Calculated properties

At the r²SCAN+rVV10 level, WSeS (tungsten sulfide selenide) in #187 (temperature: 300) shows a κ_L along the highest-κ direction at room temperature (r2SCAN, BTE) of 108.07 W/(m K), a κ_L (avg., isotopically pure, 300 K, r2SCAN-BTE) of 88.76 W/(m K), a proportion of heat-carrying phonon scattering due to four-phonon interactions in an r2SCAN BTE calculation at room temperature of 3.8 %, a phonon mean free path at 50% cumulative lattice thermal conductivity at room temperature (BTE, r2SCAN) of 287.7 nm, a lattice contribution to the thermal conductivity along a at room temperature (Boltzmann transport, r2SCAN functional) of 108.07 W/(m K) and a b-axis κ_l at room temperature obtained by solving the BTE with the r²SCAN functional of 108.07 W/(m K).
According to r²SCAN+rVV10, Cs3In13As10 in R3m (temperature: 300) has a κ_L along the highest-κ direction at room temperature (r2SCAN, BTE) of 1.93 W/(m K), a κ_L (avg., isotopically pure, 300 K, r2SCAN-BTE) of 1.80 W/(m K), a proportion of heat-carrying phonon scattering due to four-phonon interactions in an r2SCAN BTE calculation at room temperature of 10.4 %, a phonon mean free path at 50% cumulative lattice thermal conductivity at room temperature (BTE, r2SCAN) of 72.9 nm, a lattice contribution to the thermal conductivity along a at room temperature (Boltzmann transport, r2SCAN functional) of 1.73 W/(m K) and a b-axis κ_l at room temperature obtained by solving the BTE with the r²SCAN functional of 1.73 W/(m K).
According to DFT (r2SCAN), RbB2PO6 in I-42d (temperature: 300) has a κ_L along the highest-κ direction at room temperature (r2SCAN, BTE) of 2.29 W/(m K), a κ_L (avg., isotopically pure, 300 K, r2SCAN-BTE) of 2.26 W/(m K), a proportion of heat-carrying phonon scattering due to four-phonon interactions in an r2SCAN BTE calculation at room temperature of 23.0 %, a phonon mean free path at 50% cumulative lattice thermal conductivity at room temperature (BTE, r2SCAN) of 25.1 nm, a lattice contribution to the thermal conductivity along a at room temperature (Boltzmann transport, r2SCAN functional) of 2.29 W/(m K) and a b-axis κ_l at room temperature obtained by solving the BTE with the r²SCAN functional of 2.29 W/(m K).
At the DFT (r2SCAN) level, ordered KHgSbTe₂.₅Se₀.₅ in #31 (temperature: 300) shows a κ_L along the highest-κ direction at room temperature (r2SCAN, BTE) of 0.30 W/(m K), a κ_L (avg., isotopically pure, 300 K, r2SCAN-BTE) of 0.26 W/(m K), a proportion of heat-carrying phonon scattering due to four-phonon interactions in an r2SCAN BTE calculation at room temperature of 16.8 %, a phonon mean free path at 50% cumulative lattice thermal conductivity at room temperature (BTE, r2SCAN) of 17.6 nm, a lattice contribution to the thermal conductivity along a at room temperature (Boltzmann transport, r2SCAN functional) of 0.30 W/(m K) and a b-axis κ_l at room temperature obtained by solving the BTE with the r²SCAN functional of 0.20 W/(m K).
At the DFT (r2SCAN) level, La₂CuThO₆ in #123 (temperature: 300) (remark: without scattering by spins) shows a κ_L along the highest-κ direction at room temperature (r2SCAN, BTE) of 8.41 W/(m K), a κ_L (avg., isotopically pure, 300 K, r2SCAN-BTE) of 7.08 W/(m K), a lattice contribution to the thermal conductivity along a at room temperature (Boltzmann transport, r2SCAN functional) of 8.41 W/(m K), a b-axis κ_l at room temperature obtained by solving the BTE with the r²SCAN functional of 8.41 W/(m K) and a c-axis lattice thermal conductivity at room temperature from the Boltzmann transport equation with r2SCAN of 4.35 W/(m K).
According to DFT (r2SCAN), cubic Sc2O3 in Ia-3 (temperature: 300) has a κ_L along the highest-κ direction at room temperature (r2SCAN, BTE) of 14.16 W/(m K), a κ_L (avg., isotopically pure, 300 K, r2SCAN-BTE) of 14.19 W/(m K), a proportion of heat-carrying phonon scattering due to four-phonon interactions in an r2SCAN BTE calculation at room temperature of 2.0 %, a phonon mean free path at 50% cumulative lattice thermal conductivity at room temperature (BTE, r2SCAN) of 75.7 nm, a lattice contribution to the thermal conductivity along a at room temperature (Boltzmann transport, r2SCAN functional) of 14.16 W/(m K) and a b-axis κ_l at room temperature obtained by solving the BTE with the r²SCAN functional of 14.16 W/(m K). When Sc2O3 (Ia-3) is measured, the thermal conductivity is 16.5 W/(m K) (295 K).
At the r²SCAN+rVV10 level, Au₃NbTe₄ in #215 (temperature: 300) shows a κ_L along the highest-κ direction at room temperature (r2SCAN, BTE) of 2.64 W/(m K), a κ_L (avg., isotopically pure, 300 K, r2SCAN-BTE) of 2.65 W/(m K), a proportion of heat-carrying phonon scattering due to four-phonon interactions in an r2SCAN BTE calculation at room temperature of 22.1 %, a phonon mean free path at 50% cumulative lattice thermal conductivity at room temperature (BTE, r2SCAN) of 151.2 nm, a lattice contribution to the thermal conductivity along a at room temperature (Boltzmann transport, r2SCAN functional) of 2.64 W/(m K) and a b-axis κ_l at room temperature obtained by solving the BTE with the r²SCAN functional of 2.64 W/(m K).
At the DFT (r2SCAN) level, Be3WN4 in P-43m (temperature: 300) shows a κ_L along the highest-κ direction at room temperature (r2SCAN, BTE) of 54.47 W/(m K), a κ_L (avg., isotopically pure, 300 K, r2SCAN-BTE) of 55.84 W/(m K), a proportion of heat-carrying phonon scattering due to four-phonon interactions in an r2SCAN BTE calculation at room temperature of 3.3 %, a phonon mean free path at 50% cumulative lattice thermal conductivity at room temperature (BTE, r2SCAN) of 149.2 nm, a lattice contribution to the thermal conductivity along a at room temperature (Boltzmann transport, r2SCAN functional) of 54.47 W/(m K) and a b-axis κ_l at room temperature obtained by solving the BTE with the r²SCAN functional of 54.47 W/(m K).
According to DFT (r2SCAN), OsSi₂S₂ in #14 (temperature: 300) has a κ_L along the highest-κ direction at room temperature (r2SCAN, BTE) of 29.10 W/(m K), a κ_L (avg., isotopically pure, 300 K, r2SCAN-BTE) of 26.81 W/(m K), a proportion of heat-carrying phonon scattering due to four-phonon interactions in an r2SCAN BTE calculation at room temperature of 2.0 %, a phonon mean free path at 50% cumulative lattice thermal conductivity at room temperature (BTE, r2SCAN) of 195.1 nm, a lattice contribution to the thermal conductivity along a at room temperature (Boltzmann transport, r2SCAN functional) of 27.20 W/(m K) and a b-axis κ_l at room temperature obtained by solving the BTE with the r²SCAN functional of 29.10 W/(m K).
At the r²SCAN+rVV10 level, Mg₂AlVN₄ in #82 (temperature: 300) shows a κ_L along the highest-κ direction at room temperature (r2SCAN, BTE) of 64.16 W/(m K), a κ_L (avg., isotopically pure, 300 K, r2SCAN-BTE) of 66.02 W/(m K), a proportion of heat-carrying phonon scattering due to four-phonon interactions in an r2SCAN BTE calculation at room temperature of 2.3 %, a phonon mean free path at 50% cumulative lattice thermal conductivity at room temperature (BTE, r2SCAN) of 111.4 nm, a lattice contribution to the thermal conductivity along a at room temperature (Boltzmann transport, r2SCAN functional) of 61.94 W/(m K) and a b-axis κ_l at room temperature obtained by solving the BTE with the r²SCAN functional of 61.94 W/(m K).
According to DFT (r2SCAN), MgBeMo3O8 in P3m1 (temperature: 300) has a κ_L along the highest-κ direction at room temperature (r2SCAN, BTE) of 20.10 W/(m K), a κ_L (avg., isotopically pure, 300 K, r2SCAN-BTE) of 19.07 W/(m K), a proportion of heat-carrying phonon scattering due to four-phonon interactions in an r2SCAN BTE calculation at room temperature of 2.1 %, a phonon mean free path at 50% cumulative lattice thermal conductivity at room temperature (BTE, r2SCAN) of 85.9 nm, a lattice contribution to the thermal conductivity along a at room temperature (Boltzmann transport, r2SCAN functional) of 20.10 W/(m K) and a b-axis κ_l at room temperature obtained by solving the BTE with the r²SCAN functional of 20.10 W/(m K).
At the r²SCAN+rVV10 level, ordered ZnSn₀.₅Si₀.₅As₂ in #121 (temperature: 300) shows a κ_L along the highest-κ direction at room temperature (r2SCAN, BTE) of 18.68 W/(m K), a κ_L (avg., isotopically pure, 300 K, r2SCAN-BTE) of 18.24 W/(m K), a proportion of heat-carrying phonon scattering due to four-phonon interactions in an r2SCAN BTE calculation at room temperature of 10.5 %, a phonon mean free path at 50% cumulative lattice thermal conductivity at room temperature (BTE, r2SCAN) of 232.0 nm, a lattice contribution to the thermal conductivity along a at room temperature (Boltzmann transport, r2SCAN functional) of 18.68 W/(m K) and a b-axis κ_l at room temperature obtained by solving the BTE with the r²SCAN functional of 18.68 W/(m K).
According to DFT (r2SCAN), YB₃O₆ (yttrium metaborate) in #60 (temperature: 300) has a κ_L along the highest-κ direction at room temperature (r2SCAN, BTE) of 9.26 W/(m K), a κ_L (avg., isotopically pure, 300 K, r2SCAN-BTE) of 6.12 W/(m K), a proportion of heat-carrying phonon scattering due to four-phonon interactions in an r2SCAN BTE calculation at room temperature of 8.0 %, a phonon mean free path at 50% cumulative lattice thermal conductivity at room temperature (BTE, r2SCAN) of 14.2 nm, a lattice contribution to the thermal conductivity along a at room temperature (Boltzmann transport, r2SCAN functional) of 3.77 W/(m K) and a b-axis κ_l at room temperature obtained by solving the BTE with the r²SCAN functional of 4.73 W/(m K).
At the DFT (r2SCAN) level, ZnPtO₂ in #131 (temperature: 300) shows a κ_L along the highest-κ direction at room temperature (r2SCAN, BTE) of 39.53 W/(m K), a κ_L (avg., isotopically pure, 300 K, r2SCAN-BTE) of 32.38 W/(m K), a proportion of heat-carrying phonon scattering due to four-phonon interactions in an r2SCAN BTE calculation at room temperature of 9.0 %, a phonon mean free path at 50% cumulative lattice thermal conductivity at room temperature (BTE, r2SCAN) of 67.2 nm, a lattice contribution to the thermal conductivity along a at room temperature (Boltzmann transport, r2SCAN functional) of 39.53 W/(m K) and a b-axis κ_l at room temperature obtained by solving the BTE with the r²SCAN functional of 39.53 W/(m K).
At the DFT (r2SCAN) level, NaAgSbAs in #33 (temperature: 300) shows a κ_L along the highest-κ direction at room temperature (r2SCAN, BTE) of 0.97 W/(m K), a κ_L (avg., isotopically pure, 300 K, r2SCAN-BTE) of 0.78 W/(m K), a proportion of heat-carrying phonon scattering due to four-phonon interactions in an r2SCAN BTE calculation at room temperature of 8.4 %, a phonon mean free path at 50% cumulative lattice thermal conductivity at room temperature (BTE, r2SCAN) of 26.8 nm, a lattice contribution to the thermal conductivity along a at room temperature (Boltzmann transport, r2SCAN functional) of 0.62 W/(m K) and a b-axis κ_l at room temperature obtained by solving the BTE with the r²SCAN functional of 0.73 W/(m K).
At the r²SCAN+rVV10 level, AgAlTe₂ (silver aluminium telluride) in #122 (temperature: 300) shows a κ_L along the highest-κ direction at room temperature (r2SCAN, BTE) of 1.54 W/(m K), a κ_L (avg., isotopically pure, 300 K, r2SCAN-BTE) of 1.51 W/(m K), a proportion of heat-carrying phonon scattering due to four-phonon interactions in an r2SCAN BTE calculation at room temperature of 26.5 %, a phonon mean free path at 50% cumulative lattice thermal conductivity at room temperature (BTE, r2SCAN) of 42.9 nm, a lattice contribution to the thermal conductivity along a at room temperature (Boltzmann transport, r2SCAN functional) of 1.54 W/(m K) and a b-axis κ_l at room temperature obtained by solving the BTE with the r²SCAN functional of 1.54 W/(m K).